InN2Sc [C2/m, no. 12], (001) biaxial strain, ε = -0.5%
functional: PET-MAD-S 1.6 (machine-learned potential)
E_strain: 0.721 meV/atom
direction-averaged in-plane stress σip (positive for tension): -1.935 GPa

WO2 [P63/mmc]
functional: rev-vdW-DF2
volume: 11.4 Å³ per atom
expt.: WO2 (P21/c): volume 11.09 Å³/atom (diffraction)

CoPtNi2Al4 [I4/mmm], -1.5% biaxial strain in the (001) plane, other dimensions held
functional: DFT (PBE)
electronic density of states near the Fermi level (within about 0.2 eV): 0.511 states/eV per atom
spin polarization P close to the Fermi level: -22.37 %
maximum spin magnetic moment on a single atom: 0.775 μB
E_strain: 7.370 meV/atom
direction-averaged in-plane stress σip (positive for tension): -5.775 GPa

O6Si2Zr [C222, no. 21]
functional: DFT (PBE)
unit-cell parameter a: 5.211 angstrom
b lattice parameter: 9.974 angstrom
c-axis lattice parameter: 6.042 angstrom
crystal density: 2.574 g/cm³
average nearest-neighbor distance ⟨dNN⟩: 1.667 angstrom
shortest O–X distance (X in the first shell): 1.627 angstrom

silica (SiO2) [Fd-3m, no. 227], at p = 4.5 GPa
functional: DFT (PBE)
unit-cell parameter a: 7.392 angstrom
crystal density: 1.976 g/cm³
average nearest-neighbor distance ⟨dNN⟩: 1.600 angstrom
shortest O–X distance (X in the first shell): 1.600 angstrom
maximum first-shell O–neighbour separation r_max: 1.600 angstrom
ΔV/V: -2.895 %
expt.: SiO2 (cristobalite (C9 type), Fd-3m) at ambient pressure: a = 7.12 Å; SiO2 (β-cristobalite, Fd-3m) at ambient pressure: density 2.2 g/cm³ (high-temperature form)

OSSr2 [P4/mmm, no. 123], at the lattice parameters of Ba2SO
functional: vdW-DF-C09
calculated Eg^dir: 2.054 eV

hafnium germanate (HfGeO4) [Cmmm, no. 65]
functional: DFT (PBE)
K0: 208 GPa
expt.: HfGeO4 (I41/a): bulk modulus 242 GPa (high-pressure angle-dispersive powder X-ray diffraction)

MoReS3Se [P3m1, no. 156], (0001) biaxial strain, ε = -1.5%
functional: PBE+D3(BJ)
ε⊥ (normal to the (0001) plane): 1.239 %

BGaIn2P4 [Pm, no. 6]
functional: DFT (PBEsol)
volume: 20.0 Å³ per atom

Al2In3N6Y [Cm, no. 8]
functional: PET-OMAD-S (machine-learned potential)
remark: without LO-TO splitting
highest-frequency Γ mode without LO–TO splitting: 700 1/cm

SiGe [Cm], at 3 GPa
functional: optB88-vdW
volume: 22.1 Å³ per atom

Al3AsP2 [Cm, no. 8], at the lattice parameters of Ga3P2As
functional: DFT (r2SCAN)
average nearest-neighbor distance ⟨dNN⟩: 2.375 angstrom
average nearest-neighbor distance at the 4-coordinate Al site: 2.392 angstrom